First-principles data

When ordered SiTe₁.₅S₀.₅ (space group Cm, #8) is calculated with r2SCAN+rVV10, the electron DOS effective mass is 0.55 mₑ, the effective density of states for electrons at T = 300 K is 1e+19 cm^-3, the energy difference between the first and second conduction bands is 1.75 eV, the hole mass is 1.4 mₑ, the density of states effective mass of holes is 2.4 mₑ and the NV (300 K) is 9.2e+19 cm^-3.
When Rb3Mn2Br7 (space group I4/mmm) is calculated with r2SCAN+U+rVV10, the electron DOS effective mass is 0.44 mₑ, the effective density of states for electrons at T = 300 K is 7.4e+18 cm^-3, the ΔE to next CB (same spin) is 0.12 eV, the hole mass is 3.9 mₑ, the density of states effective mass of holes is 5.3 mₑ and the NV (300 K) is 3.1e+20 cm^-3.
When C₁₈H₁₃N₅ (space group P1̄, #2) is calculated with r2SCAN+rVV10, the electron DOS effective mass is 7.1 mₑ, the effective density of states for electrons at T = 300 K is 4.7e+20 cm^-3, the energy difference between the first and second conduction bands is 0.02 eV, the hole mass is 17 mₑ, the density of states effective mass of holes is 11 mₑ and the NV (300 K) is 9.5e+20 cm^-3.
We ran r2SCAN+U on BiNiO3 (space group R3) and found that its electron DOS effective mass is 1.8 mₑ, its effective density of states for electrons at T = 300 K is 5.8e+19 cm^-3, its ΔE to next CB (same spin) is 2.37 eV, its energy of the opposite-spin conduction band minimum above the CBM is 0.01 eV, its hole mass is 2.8 mₑ and its density of states effective mass of holes is 5.1 mₑ.
We ran r2SCAN on Nd2(C2O4)(HPO3)2·4H2O (space group P-1) and found that its electron DOS effective mass is 15 mₑ, its effective density of states for electrons at T = 300 K is 1.5e+21 cm^-3, its energy difference between the first and second conduction bands is 2.09 eV, its hole mass is 18 mₑ, its density of states effective mass of holes is 17 mₑ and its NV (300 K) is 1.8e+21 cm^-3.
We ran r2SCAN on FeMnNbSi (space group F4̄3m, #216) and found that its electron DOS effective mass is 0.63 mₑ, its effective density of states for electrons at T = 300 K is 1.2e+19 cm^-3, its energy difference between the first and second conduction bands is 0.70 eV, its hole mass is 0.89 mₑ, its density of states effective mass of holes is 1.8 mₑ and its NV (300 K) is 6.1e+19 cm^-3.
We ran r2SCAN+rVV10 on EuCs₂Br₂Cl₂ (space group I4/mmm, #139) and found that its electron DOS effective mass is 0.52 mₑ, its effective density of states for electrons at T = 300 K is 9.4e+18 cm^-3, its ΔE to next CB (same spin) is 0.00 eV, its energy of the opposite-spin conduction band minimum above the CBM is 0.06 eV, its hole mass is 16 mₑ and its density of states effective mass of holes is 12 mₑ.
We ran r2SCAN+rVV10 on Na₂(NH₃)₃BC₃N₃ (space group Cmc2₁, #36) and found that its electron DOS effective mass is 2.2 mₑ, its effective density of states for electrons at T = 300 K is 8e+19 cm^-3, its energy difference between the first and second conduction bands is 0.00 eV, its hole mass is 3.2 mₑ, its density of states effective mass of holes is 4.3 mₑ and its NV (300 K) is 2.2e+20 cm^-3.
We ran r2SCAN on ordered Rb₀.₂₅K₀.₅Na₀.₂₅H (space group Cmcm, #63) and found that its electron DOS effective mass is 1.7 mₑ, its effective density of states for electrons at T = 300 K is 5.4e+19 cm^-3, its energy difference between the first and second conduction bands is 0.45 eV, its hole mass is 5.4 mₑ, its density of states effective mass of holes is 7.1 mₑ and its NV (300 K) is 4.8e+20 cm^-3.
In the lab, CuGaTe2 (I-42d) shows a hole mass of 0.65 m_e (powder, doped, 300 K, density-of-states mass from measured Seebeck and Hall data). We ran r2SCAN+rVV10 on chalcopyrite copper gallium telluride and found that its electron DOS effective mass is 0.088 mₑ, its effective density of states for electrons at T = 300 K is 6.6e+17 cm^-3, its energy difference between the first and second conduction bands is 0.61 eV, its hole mass is 0.43 mₑ, its density of states effective mass of holes is 0.73 mₑ and its NV (300 K) is 1.6e+19 cm^-3.
We ran r2SCAN on KNa2PuO5 (space group Immm) and found that its electron DOS effective mass is 9.8 mₑ, its effective density of states for electrons at T = 300 K is 7.7e+20 cm^-3, its ΔE to next CB (same spin) is 0.01 eV, its hole mass is 5.2 mₑ, its density of states effective mass of holes is 7.5 mₑ and its NV (300 K) is 5.1e+20 cm^-3.
We ran r2SCAN+rVV10 on C24H23NO5S (space group P1) and found that its electron DOS effective mass is 7.4 mₑ, its effective density of states for electrons at T = 300 K is 5.1e+20 cm^-3, its energy difference between the first and second conduction bands is 1.27 eV, its hole mass is 19 mₑ, its density of states effective mass of holes is 12 mₑ and its NV (300 K) is 1.1e+21 cm^-3.
We ran r2SCAN on HgSrCs₂F₆ (space group Fm3̄m, #225) and found that its electron DOS effective mass is 0.69 mₑ, its effective density of states for electrons at T = 300 K is 1.4e+19 cm^-3, its energy difference between the first and second conduction bands is 3.38 eV, its hole mass is 1.9 mₑ, its density of states effective mass of holes is 14 mₑ and its NV (300 K) is 1.3e+21 cm^-3.
When STO (space group R3̄, #148) is calculated with r2SCAN, the electron DOS effective mass is 16 mₑ, the effective density of states for electrons at T = 300 K is 1.7e+21 cm^-3, the energy difference between the first and second conduction bands is 0.06 eV, the hole mass is 4.4 mₑ, the density of states effective mass of holes is 16 mₑ and the NV (300 K) is 1.7e+21 cm^-3.
When Li2CrPoO6 (space group R3) is calculated with r2SCAN, the electron DOS effective mass is 13 mₑ, the effective density of states for electrons at T = 300 K is 1.2e+21 cm^-3, the energy difference between the first and second conduction bands is 0.08 eV, the hole mass is 4.7 mₑ, the density of states effective mass of holes is 11 mₑ and the NV (300 K) is 9.2e+20 cm^-3.
When Fe₄O₅F₃ (space group P1̄, #2) is calculated with r2SCAN+U, the electron DOS effective mass is 1.5 mₑ, the effective density of states for electrons at T = 300 K is 4.5e+19 cm^-3, the ΔE to next CB (same spin) is 0.57 eV, the energy of the opposite-spin conduction band minimum above the CBM is 1.26 eV, the hole mass is 2.2 mₑ and the density of states effective mass of holes is 3.0 mₑ.
When Tb₄N₂Te₃ (space group Pnna, #52) is calculated with r2SCAN+rVV10, the electron DOS effective mass is 2.7 mₑ, the effective density of states for electrons at T = 300 K is 1.1e+20 cm^-3, the energy difference between the first and second conduction bands is 0.00 eV, the hole mass is 0.43 mₑ, the density of states effective mass of holes is 0.71 mₑ and the NV (300 K) is 1.5e+19 cm^-3.
We ran r2SCAN+U on Mo₂VCrO₆ (space group R3, #146) and found that its electron DOS effective mass is 20 mₑ, its effective density of states for electrons at T = 300 K is 2.3e+21 cm^-3, its ΔE to next CB (same spin) is 0.87 eV, its hole mass is 6.5 mₑ, its density of states effective mass of holes is 15 mₑ and its NV (300 K) is 1.4e+21 cm^-3.
We ran r2SCAN on Ac₂TeSF₂ (space group P3̄m1, #164) and found that its electron DOS effective mass is 0.37 mₑ, its effective density of states for electrons at T = 300 K is 5.7e+18 cm^-3, its energy difference between the first and second conduction bands is 1.49 eV, its hole mass is 1.1 mₑ, its density of states effective mass of holes is 2.1 mₑ and its NV (300 K) is 7.5e+19 cm^-3.
When PtCu₄O₅ (space group P2/m, #10) is calculated with r2SCAN, the electron DOS effective mass is 3.6 mₑ, the effective density of states for electrons at T = 300 K is 1.7e+20 cm^-3, the ΔE to next CB (same spin) is 0.00 eV, the hole mass is 3.1 mₑ, the density of states effective mass of holes is 3.8 mₑ and the NV (300 K) is 1.9e+20 cm^-3.
We ran r2SCAN+rVV10 on C₆H₄CdNO₅P (space group P2₁/c, #14) and found that its electron DOS effective mass is 5.0 mₑ, its effective density of states for electrons at T = 300 K is 2.8e+20 cm^-3, its energy difference between the first and second conduction bands is 0.00 eV, its hole mass is 3.4 mₑ, its density of states effective mass of holes is 3.6 mₑ and its NV (300 K) is 1.7e+20 cm^-3.
We ran r2SCAN+rVV10 on AuNbF10 (space group P-1) and found that its electron DOS effective mass is 10 mₑ, its effective density of states for electrons at T = 300 K is 8.5e+20 cm^-3, its energy difference between the first and second conduction bands is 0.00 eV, its density of states effective mass of holes is 27 mₑ, its NV (300 K) is 3.6e+21 cm^-3 and its energy offset between the first and second valence bands is 0.10 eV.
We ran r2SCAN on pyrochlore bismuth stannate (space group Fd3̄m, #227) and found that its electron DOS effective mass is 0.40 mₑ, its effective density of states for electrons at T = 300 K is 6.4e+18 cm^-3, its energy difference between the first and second conduction bands is 0.76 eV, its hole mass is 5.2 mₑ, its density of states effective mass of holes is 18 mₑ and its NV (300 K) is 1.8e+21 cm^-3.
When Cd4Te2SeS (space group I-42m) is calculated with r2SCAN+rVV10, the electron DOS effective mass is 0.10 mₑ, the effective density of states for electrons at T = 300 K is 8.5e+17 cm^-3, the energy difference between the first and second conduction bands is 2.23 eV, the hole mass is 0.58 mₑ, the density of states effective mass of holes is 1.4 mₑ and the NV (300 K) is 4.1e+19 cm^-3.
We ran r2SCAN on GaSO₅H (space group C2/c, #15) and found that its electron DOS effective mass is 0.47 mₑ, its effective density of states for electrons at T = 300 K is 8.2e+18 cm^-3, its energy difference between the first and second conduction bands is 3.02 eV, its hole mass is 2.6 mₑ, its density of states effective mass of holes is 4.6 mₑ and its NV (300 K) is 2.5e+20 cm^-3.
We ran r2SCAN+rVV10 on Cs2SiBr6 (space group Fm-3m) and found that its electron DOS effective mass is 0.45 mₑ, its effective density of states for electrons at T = 300 K is 7.6e+18 cm^-3, its energy difference between the first and second conduction bands is 3.65 eV, its hole mass is 1.8 mₑ, its density of states effective mass of holes is 6.4 mₑ and its NV (300 K) is 4.1e+20 cm^-3.
We ran r2SCAN on Rb₃ScAs₂O₈ (space group P3̄m1, #164) and found that its electron DOS effective mass is 0.66 mₑ, its effective density of states for electrons at T = 300 K is 1.3e+19 cm^-3, its energy difference between the first and second conduction bands is 0.52 eV, its hole mass is 4.9 mₑ, its density of states effective mass of holes is 10 mₑ and its NV (300 K) is 8.3e+20 cm^-3.
We ran r2SCAN on Cs₃TeO₃F₃ (space group R3, #146) and found that its electron DOS effective mass is 0.68 mₑ, its effective density of states for electrons at T = 300 K is 1.4e+19 cm^-3, its energy difference between the first and second conduction bands is 2.82 eV, its hole mass is 18 mₑ, its density of states effective mass of holes is 13 mₑ and its NV (300 K) is 1.2e+21 cm^-3.
When C₂H₇N₇O₃ (space group Fdd2, #43) is calculated with r2SCAN+rVV10, the electron DOS effective mass is 5.3 mₑ, the effective density of states for electrons at T = 300 K is 3e+20 cm^-3, the energy difference between the first and second conduction bands is 0.00 eV, the hole mass is 19 mₑ, the density of states effective mass of holes is 11 mₑ and the NV (300 K) is 9.1e+20 cm^-3.
When InMgKBr₆ (space group P3̄1c, #163) is calculated with r2SCAN+rVV10, the electron DOS effective mass is 0.77 mₑ, the effective density of states for electrons at T = 300 K is 1.7e+19 cm^-3, the energy difference between the first and second conduction bands is 0.09 eV, the hole mass is 4.2 mₑ, the density of states effective mass of holes is 11 mₑ and the NV (300 K) is 9.4e+20 cm^-3.
When V₁₃SrO₁₈ (space group P1, #1) is calculated with r2SCAN+U, the electron DOS effective mass is 10 mₑ, the effective density of states for electrons at T = 300 K is 8.3e+20 cm^-3, the ΔE to next CB (same spin) is 0.01 eV, the hole mass is 15 mₑ, the density of states effective mass of holes is 9.7 mₑ and the NV (300 K) is 7.6e+20 cm^-3.
We ran r2SCAN+rVV10 on SnGd₂I₂ (space group P3̄m1, #164) and found that its electron DOS effective mass is 1.1 mₑ, its effective density of states for electrons at T = 300 K is 2.8e+19 cm^-3, its ΔE to next CB (same spin) is 1.03 eV, its hole mass is 0.92 mₑ, its density of states effective mass of holes is 2.0 mₑ and its NV (300 K) is 7.1e+19 cm^-3.